Computed values

- In5GaPAs5 (space group P3m1): DFT (PBEsol) average volume per atom 27 A^3/atom
- Zr2GeSiO8 (space group I-4), -0.8% uniaxial strain along [100]: PET-OMat-S (machine-learned potential) average volume per atom 10 A^3/atom
- LiC (space group Immm), +1.2% biaxial strain in the (001) plane: PBE+D3 average volume per atom 12 A^3/atom [measured: unstrained LiC (Immm): volume 11.99 Å³/atom (diffraction)]
- AgAu₃Se₂ (space group #166): DFT (PBEsol) average volume per atom 20 A^3/atom
- ordered Ta₀.₅Nb₀.₅N (space group #44), Imm2 order with 58% unlike pairs: PET-OMat-S (machine-learned potential) average volume per atom 11 A^3/atom
- HfAg₃ (space group #221): r2SCAN+rVV10 average volume per atom 18 A^3/atom
- Mg₂ZnO₃ (space group #187): MACE-MPA-0 (machine-learned potential) average volume per atom 11 A^3/atom
- BaSc₂ZrO₆ (space group #155): DFT (PBEsol) average volume per atom 13 A^3/atom
- InGaSeTe (space group Fmmm): PET-MAD-S 1.6 (machine-learned potential) average volume per atom 29 A^3/atom
- MoAl₄ (space group #71), at 2 GPa: PET-OMat-S (machine-learned potential) average volume per atom 18 A^3/atom
- ScGaO₃ (space group #161), -3% uniaxial strain along [0001]: PET-OMat-S (machine-learned potential) average volume per atom 11 A^3/atom
- Na9Ga4 (space group Cmcm), -3% biaxial strain in the (001) plane: DFT (PBEsol) average volume per atom 25 A^3/atom
- In3NSb2 (space group Immm): DFT (PBE) average volume per atom 24 A^3/atom
- Cd4CBr4 (space group I4/mmm): DFT (PBE) average volume per atom 22 A^3/atom
- CdHgZn3S5 (space group R3m), -1.6% biaxial strain in the (0001) plane: DFT (r2SCAN) average volume per atom 21 A^3/atom
- CoPdTe₄ (space group #10), -0.8% biaxial strain in the (001) plane: PET-OMat-S (machine-learned potential) average volume per atom 24 A^3/atom
- SbAsTa2O8 (space group P1): DFT (LDA) average volume per atom 12 A^3/atom
- MoCr₂Si₆ (space group #21), -1.6% biaxial strain in the (001) plane: DFT (PBE) average volume per atom 12 A^3/atom
- ZrSnSi₂O₈ (space group #6): rigid-ion Morse (force field) average volume per atom 10 A^3/atom
- InSb₅Al₂N₈ (space group #119): DFT (PBEsol) average volume per atom 15 A^3/atom
- NiCuAl₂ (space group #99): DFT (PBEsol) average volume per atom 13 A^3/atom
- ZrCl₄ (space group #13), -1.2% uniaxial strain along [100]: PET-MAD-S 1.6+D3(BJ) (machine-learned potential) average volume per atom 27 A^3/atom [measured: unstrained ZrCl4 (P2/c): volume 27.82 Å³/atom (diffraction)]
- AlB₇P₈ (space group #25), at 4 GPa: r2SCAN+D3(BJ) average volume per atom 15 A^3/atom
- PtMoS₄ (space group #10), at 1 GPa: rev-vdW-DF2 average volume per atom 18 A^3/atom
- RuNbN₂ (space group #123), at 3 GPa: DFT (PBE) average volume per atom 10 A^3/atom
- ordered Cd₀.₅Zn₀.₅Te (space group #115): PBE+D4+SOC average volume per atom 31 A^3/atom
- TlGaSeTe (space group #160): PBE+D3(BJ) average volume per atom 30 A^3/atom
- SnAsBr (space group #156): r2SCAN+rVV10 average volume per atom 28 A^3/atom
- ordered InP₀.₅Sb₀.₅ (space group #160), at 8 GPa: MACE-MPA-0 (machine-learned potential) average volume per atom 27 A^3/atom
- Cd₃Se₂Te (space group #156), +3% biaxial strain in the (0001) plane: bond-order (force field) average volume per atom 31 A^3/atom
- rhombohedral LaAlO3 (space group R-3c): PET-OMat-S (machine-learned potential) average volume per atom 11 A^3/atom [measured: volume 11.05 Å³/atom (diffraction)]
- TaNb₂N₃ (space group #12): PET-OMat-S (machine-learned potential) average volume per atom 11 A^3/atom